At the GGA-PBEsol level, the AlAsGaN (11-20) surface (space group P3m1, No. 156) (5.4 Å thick) shows a γ_surf of 0.47 J/m2. According to GGA-PBE, AsCdPTi (space group R3m, No. 160) has a calculated widest DOS gap near the Fermi level EF of 0.609 eV and a calculated E_LUMO − E_HOMO of 0.609 eV. At the MACE-MPA-0 (machine-learned potential) level, GeNi3PdSi (space group P21/m, No. 11) shows a lowest zone-center optical phonon frequency (negative if imaginary) of 80.33 1/cm. At the r²SCAN level, the ordered InP0.75As0.25 (010) surface (space group Cm, No. 8) (6.3 Å thick) shows an ionization potential (IP) of 5.62 eV. According to GGA-PBEsol, O2Ti-B has a V/N of 11.8 Å^3/atom. Measurements on O2Ti (P42/mnm) find a volume of 10.41 Å³/atom (diffraction). At the WC level, the O5TiW (100) surface (space group Pmn21, No. 31) (3.8 Å thick) shows an ionization potential (IP) of 6.86 eV. At the PBE0@PBE level, a 2D sheet of Bi2SSb2SeTe4 (space group Cm, No. 8) (layer count 1) shows a calculated Eg (direct) of 1.974 eV. According to GGA-PBEsol, Fe substituting for Ta in TaMoS2Se2 (space group P-6m2) (1 in 4) (remark: doubtful: it includes the strain energy of another functional's geometry) has a substitution energy E_sub of 1.97 eV. At the PET-OMat-S (machine-learned potential) level, HfN3Ti2 (space group P-3m1, No. 164) shows a single-crystal elastic constant C44 of 168.6 GPa, an isotropic Poisson ratio (VRH) of 0.256, a longitudinal sound velocity vl (polycrystalline) of 7.287 km s⁻¹, an aggregate shear-wave velocity VS of 4.175 km s⁻¹ and an elastic-constant Debye temperature TD of 633.4 K. At the SevenNet-0 (machine-learned potential) level, the neutral lead vacancy in O2PbSn (space group P4mm, No. 99) (32-atom simulation cell, with respect to the elemental phases) (remark: doubtful: it includes the strain energy of another functional's geometry) shows a ΔEf of 1.80 eV. According to DFT-LDA, the CNi3 (10-10) surface (space group R-3c, No. 167) (6.5 Å thick) has a workfunction of 4.71 eV. According to GGA-PBEsol, the AuCu2Ti (110) surface (space group P4/mmm, No. 123) (8.9 Å thick) has a γ_surf of 1.49 J/m2. At the PBE+D3(BJ) level, a 2D sheet of Bi2Te3 (space group R-3m, No. 166) (layer count 1) shows a mean nearest-neighbour distance of 3.094 angstrom, an out-of-plane distance between the outermost atoms of 7.581 angstrom and an a-axis lattice constant of 4.351 angstrom. At the GGA-PBE level, Fe2MnO4 (space group Fd-3m, No. 227) (remark: doubtful: it includes the strain energy of another functional's geometry) shows a formation energy of -1.38 eV per atom. In the lab, Fe2MnO4 (Fd-3m) shows a formation enthalpy of -1230 kJ/mol (298 K, thermochemical tables). According to GGA-PBEsol, the (001) surface of C54 TiGe2 (space group Fddd) (11.0 Å film) has a density of states within about 0.2 eV of the Fermi energy of 0.755 states/eV per atom. At the optB86b-vdW level, the (010) surface of TaVP2 (space group Imm2) (9.9 Å film) shows a density of states within about 0.2 eV of the Fermi energy of 0.614 states/eV per atom. According to GGA-PBE, the Pb3STe2 (10-10) surface (space group P-3m1, No. 164) (7.8 Å thick) has an electron affinity of 4.08 eV. According to rev-vdW-DF2, substitutional tin on the aluminum site (site 1 of 3) in Al6NbW (space group Cmmm, No. 65) (substituted fraction x = 1/24) (remark: doubtful) has a density of states within about 0.4 eV of the Fermi energy of 0.382 states/eV per atom. At the AM05 level, the C2Hf3N (001) surface (space group I4/mmm, No. 139) (13.7 Å thick) shows a density of states within about 0.2 eV of the Fermi energy of 0.162 states/eV per atom. At the GGA-PBE level, chalcopyrite GeP2Zn shows a formation energy of -0.22 eV per atom. Experiment gives it a formation enthalpy of -96.7 kJ/mol. According to GGA-PBEsol, ordered Mg0.25Zn0.75O (space group Cm, No. 8) has a V/N of 11.8 Å^3/atom. At the PBE+D3(BJ) level, the ordered Cd0.5Zn0.5Te (11-20) surface (space group P3m1, No. 156) (4.5 Å thick) (remark: doubtful: it includes the strain energy of another functional's geometry) shows a γ_surf of 0.38 J/m2. At the GGA-PBE level, the (0001) surface of h-MgO (space group P63/mmc) (10.6 Å film) shows an ionization potential (IP) of 5.53 eV. Measurements on MgO (Fm-3m) find an ionisation energy of 6.7 eV (MIES). At the HSE06@PBE level, 2H-S2Sn (space group P-3m1, No. 164) (+1% biaxial strain in the (0001) plane) shows a calculated widest DOS gap near the Fermi level EF of 2.051 eV and a calculated E_LUMO − E_HOMO of 2.051 eV. Experiment gives unstrained S2Sn (P-3m1) a band gap of 2.14 eV (300 K, optical absorption). According to GGA-PBE, the AuPt (10-10) surface (space group R-3m, No. 166) (4.1 Å thick) has a density of states within about 0.2 eV of the Fermi energy of 0.944 states/eV per atom. According to HSE06@PBE, the (110) surface of zinc-blende ZnS (space group F-43m) (13.3 Å film) has an ionization potential (IP) of 6.86 eV. When it is measured, the ionisation energy is 7.5 eV ((110) face, photoemission). According to PBE+D3(BJ), a 2D sheet of beta-InSe (2L) has a cleaving energy of 0.30 J/m2. At the WC level, a neutral native oxygen interstitial in cubic BaMnO3 (supercell size: 40 atoms) shows a calculated E_LUMO − E_HOMO of 0.079 eV. At the rev-vdW-DF2 level, I4NiPb (space group C2/m, No. 12) shows a magnetic moment of 0.33 μB/atom. According to WC, the Ag2BaS4Sn (010) surface (space group I222, No. 23) (10.7 Å thick) has a calculated band gap of 1.18 eV. As measured, bulk Ag2BaS4Sn (orthorhombic, I222) has a band gap of 1.77 eV (single crystal). At the PET-MAD-S 1.6+D3(BJ) (machine-learned potential) level, ordered Mg0.5Zn0.5I2 (space group P2/m, No. 10) shows a V/N of 32.6 Å^3/atom. According to DFT-LDA, the (11-20) surface of Ta2CN (space group P3m1) (4.8 Å film) (remark: doubtful: it includes the strain energy of another functional's geometry) has a γ_surf of 1.92 J/m2.